Crystal & Symmetry & Case & measured & Theory & Remark & Result \\
\hline
hexagonal ZrAgSi & No. 187 & - & - & PBEsol & - & Debye temperature from elastic wave velocities 377.5 K \\
rhombohedral NbS$_{2}$ & No. 166 & - & - & GFN1-xTB (tight binding) & - & softest optical mode frequency at q = 0 (negative if unstable) 155.0 cm-1 \\
triclinic Mg$_{6}$Se$_{2}$TeS$_{3}$ & No. 1 & - & - & r2SCAN & - & Debye temperature from elastic wave velocities 288.7 K \\
tetragonal RuAl & No. 141 & - & RuAl (Pm-3m): band gap = 0 eV (metallic, no gap) & HSE06 & - & calculated energy band gap 0.00 eV \\
NaCO3 & R-3c & - & - & LDA & doubtful: it includes the strain energy of another functional's geometry & E$_{form}$ -1.53 eV atom⁻¹ \\
orthorhombic Li$_{2}$CdSiSe$_{2}$Te$_{2}$ & No. 42 & - & - & PET-MAD-S 1.6+D3(BJ) (machine-learned potential) & without LO-TO splitting & highest Γ-point phonon frequency 407 cm-1 \\
monoclinic LaAlSeS & No. 6 & - & - & PET-OMat-S (machine-learned potential) & - & volume per atom 23.5 Å3/atom \\
CdMg4O5 & I-4m2 & +2.25% shear strain between [001] and [100] & - & PET-OMAD-S+D3(BJ) (machine-learned potential) & - & strain energy per atom 1.084 meV atom⁻¹; τ 1.207 GPa \\
trigonal MgCd$_{3}$SeTe$_{3}$ & No. 156 & - & - & rMS-RPBEl & - & hole effective mass (harmonic mean over directions) 0.279 mₑ \\
trigonal Ge$_{3}$C & No. 164 & - & - & PET-OMat-S (machine-learned potential) & - & volume per atom 18.0 Å3/atom \\
rhombohedral Ba$_{2}$SrH$_{3}$O$_{3}$Br$_{3}$ & No. 146 & under uniaxial strain of -1% in the [11-20] direction & - & PBEsol & - & ε(0) 9.9 \\
tetragonal AgIn$_{3}$As$_{2}$Te$_{2}$ & No. 115 & - & - & r2SCAN & - & E$_{form}$ -0.37 eV atom⁻¹ \\